1. KLi2SbS4 in I-42m: DFT (r2SCAN) crystal density 2.619 g cm⁻³, mean nearest-neighbour distance 2.494 Å, a-axis lattice constant 6.724 Å, c lattice constant 8.496 Å, mean distance between the antimony site and the 4 closest atoms 2.343 Å
2. Sn2Se3 in #166: hybrid DFT (HSE06) theoretical band-gap energy 0.0 eV
3. TaWMo4 in P-3m1: DFT (r2SCAN) volume per atom 16 Å³/atom
4. ScAgCd2 in #225, on the lattice of ScAgZn2: HSE03 density of states within about 0.2 eV of the Fermi energy 0.318 states/eV per atom, average vF 6.927 10⁵ m/s
5. CdHg3Tl4Cl4 in I-42m: DFT (r2SCAN) crystal density 7.765 g cm⁻³, mean nearest-neighbour distance 3.032 Å, a-axis lattice constant 6.191 Å, c lattice constant 18.68 Å, average distance d_avg from Hg to the 4 nearest atoms 3.095 Å, average distance d_avg from Cd to the 4 nearest atoms 3.095 Å
6. TiSi4TaC6 in P3m1, -1.2% biaxial strain in the (10-10) plane: r2SCAN+SOC theoretical band-gap energy 0.0 eV
7. ordered AgAlSe1.5S0.5 in #5: MS2 (remark: doubtful: this method may have relaxed the cell to another structure than the given one) volume per atom 23 Å³/atom
8. MoIn4 in Im-3m: hybrid DFT (HSE06) (remark: without LO-TO splitting) top zone-centre optical mode 238 1/cm
9. CaCoSn in #129: PBEsol+SOC density of states within about 0.2 eV of the Fermi energy 0.725 states/eV per atom, largest local spin magnetic moment μ_spin 0.752 Bohr magnetons, magnitude of the largest atomic orbital magnetic moment 0.054 Bohr magnetons
10. TaNi2Si2 in #139, on the lattice of HfNi2Si2: hybrid DFT (HSE06) density of states within about 0.2 eV of the Fermi energy 0.294 states/eV per atom
11. cinnabar (HgS) in #154, -4.5% biaxial strain in the (10-10) plane: r2SCAN+D3(BJ) volume per atom 23 Å³/atom; vs measured: unstrained HgS (P3221): volume = 23.55 Å³/atom (diffraction)
12. HfZrPtSe6 in #156, +0.5% biaxial strain in the (0001) plane: rVV10 (remark: without LO-TO splitting) top zone-centre optical mode 243 1/cm
13. ScFeB2O6 in R-3: PET-OMat-S (machine-learned potential) (remark: not the ground state) bulk modulus K 167 GPa
14. Mg6TiO8 in #225: PET-OMat-S (machine-learned potential) bulk modulus K 136 GPa
15. Rb2AgRhH6 in #164: DFT (LDA) volume per atom 15 Å³/atom
16. Sc2SnSiO7 in #8: MACE-MPA-0 (machine-learned potential) (remark: without LO-TO splitting) top zone-centre optical mode 984 1/cm